Calculated properties

According to DFT (r2SCAN), trigonal Sn<sub>2</sub>GeSeTe<sub>2</sub> (space group P3m1, No. 156) has a V/N of 29.6 Å³ per atom.
At the PBE+D3 level, alpha-SnO (space group P4/nmm) (-1.2% biaxial strain in the (001) plane) shows a V/N of 18.1 Å³ per atom. Experiment gives unstrained SnO (P4/nmm) a volume of 17.48 Å³/atom (diffraction).
At the PBE+U level, orthorhombic Eu<sub>2</sub>Pt<sub>7</sub>In<sub>16</sub> (space group Cmmm, No. 65) shows a V/N of 23.0 Å³ per atom.
At the PBE+U level, tetragonal GdTlMo<sub>2</sub>O<sub>8</sub> (space group P4/nnc, No. 126) shows a V/N of 16.0 Å³ per atom.
According to vdW-DF-cx, trigonal WTiS<sub>2</sub>Se<sub>2</sub> (space group P3m1, No. 156) has a V/N of 19.3 Å³ per atom.
At the DFT (PBE) level, rhombohedral InAlSb<sub>2</sub> (space group R3m, No. 160) shows a V/N of 33.2 Å³ per atom.
At the PET-OMat-S (machine-learned potential) level, C1b MnPtSb shows a V/N of 20.1 Å³ per atom. Experiment gives it a volume of 19.96 Å³/atom (diffraction).
According to PET-OMat-S (machine-learned potential), rhombohedral AlLaFe<sub>2</sub>O<sub>6</sub> (space group R3, No. 146) has a V/N of 11.5 Å³ per atom.
At the DFT (PBE) level, trigonal CaGaGeH (space group P3m1, No. 156) (+1% biaxial strain in the (0001) plane) shows a V/N of 18.2 Å³ per atom. Experiment gives unstrained CaGaGeH (P3m1) a volume of 17.90 Å³/atom (diffraction).
According to PET-MAD-S 1.6 (machine-learned potential), monoclinic Cd<sub>5</sub>Hg<sub>5</sub>S<sub>2</sub>Se<sub>8</sub> (space group Cm, No. 8) has a V/N of 28.6 Å³ per atom.
According to DFT-LDA, HfSiC2 (space group Cm) (-3% biaxial strain in the (001) plane) has a V/N of 11.2 Å³ per atom.
According to MACE-MPA-0 (machine-learned potential), rhombohedral lanthanum yttrium oxide (space group R3c, No. 161) has a V/N of 16.1 Å³ per atom.
At the DFT (PBE) level, tetragonal BaCaTi<sub>2</sub>O<sub>6</sub> (space group P4mm, No. 99) (+2% biaxial strain in the (001) plane) shows a V/N of 13.0 Å³ per atom.
According to DFT (PBE), rhombohedral TaNb<sub>2</sub>V<sub>2</sub>N<sub>5</sub> (space group R3m, No. 160) (at 4 GPa) has a V/N of 9.9 Å³ per atom.
At the DFT (PBEsol) level, tetragonal ThGeSe (space group I4/mmm, No. 139) (-1.2% uniaxial strain along [100]) shows a V/N of 23.2 Å³ per atom.
At the DFT (r2SCAN) level, monoclinic Sn<sub>2</sub>Pb<sub>3</sub>Si<sub>3</sub> (space group Pm, No. 6) shows a V/N of 30.8 Å³ per atom.
According to DFT-LDA, tetragonal ZrBrCl (space group P4/nmm, No. 129) has a V/N of 21.3 Å³ per atom.
At the r2SCAN+SOC level, cubic PaIr<sub>3</sub> (space group Pm-3m, No. 221) (-1.2% biaxial strain in the (001) plane) shows a V/N of 16.5 Å³ per atom. In the lab, unstrained PaIr3 (Pm-3m) shows a volume of 16.57 Å³/atom (diffraction).
According to PET-OMat-S (machine-learned potential), ZrTi3O8 (space group C222) (-1.5% biaxial strain in the (010) plane) has a V/N of 12.3 Å³ per atom.
According to rev-vdW-DF2, tetragonal CaSnCl<sub>4</sub> (space group P4/nmm, No. 129) has a V/N of 25.6 Å³ per atom.
According to SevenNet-0 (machine-learned potential), monoclinic MoCrC<sub>2</sub>Se<sub>2</sub> (space group P2/m, No. 10) has a V/N of 14.7 Å³ per atom.
According to MACE-MPA-0 (machine-learned potential), tetragonal PtCu<sub>3</sub>As<sub>2</sub> (space group P-4m2, No. 115) has a V/N of 15.2 Å³ per atom.
According to PET-OMAD-S (machine-learned potential), orthorhombic tantalum pentoxide (space group Pmmn, No. 59) (-0.75% uniaxial strain along [010]) (remark: doubtful) has a V/N of 13.7 Å³ per atom. When unstrained Ta2O5 (Pmmm) is measured, the volume is 12.73 Å³/atom (diffraction).
At the PET-OMAD-S (machine-learned potential) level, AlSb (space group Cmcm) (remark: doubtful: it relaxed to a cell whose proportions differ from the given one's by over 8%) shows a V/N of 23.1 Å³ per atom. Experimentally, AlSb (F-43m) has a volume of 28.86 Å³/atom (diffraction).
At the DFT (PBEsol) level, orthorhombic Zn<sub>3</sub>MoN<sub>4</sub> (space group Pmc2<sub>1</sub>, No. 26) shows a V/N of 12.3 Å³ per atom. In experiments on Zn3MoN4 (Pmn21), the volume is 12.33 Å³/atom (295 K, diffraction).
According to DFT (PBEsol), MnP-type nickel monosilicide has a V/N of 11.8 Å³ per atom. As measured, it has a volume of 12.15 Å³/atom (diffraction).
At the PET-OMAD-S (machine-learned potential) level, SnGeSiN4 (space group Pm) (+4.5% biaxial strain in the (100) plane) shows a V/N of 13.6 Å³ per atom.
According to PBE+D3, Al3As2Sb (space group P3m1) (-4.5% biaxial strain in the (11-20) plane) has a V/N of 23.8 Å³ per atom.
At the DFT-LDA level, hexagonal boron nitride (space group P-6m2, No. 187) shows a V/N of 8.6 Å³ per atom. Experiment gives BN (F-43m) a volume of 5.91 Å³/atom (diffraction).
According to MEAM (force field), monoclinic MnFe<sub>2</sub>Co (space group P2/m, No. 10) (-1% biaxial strain in the (001) plane) has a V/N of 11.5 Å³ per atom.
According to SevenNet-l3i5 (machine-learned potential), TiTaAl2 (space group P3m1) has a V/N of 17.1 Å³ per atom.
According to AM05, alpha2-Ti<sub>3</sub>Ga has a V/N of 15.7 Å³ per atom. In the lab, it shows a volume of 16.54 Å³/atom (diffraction).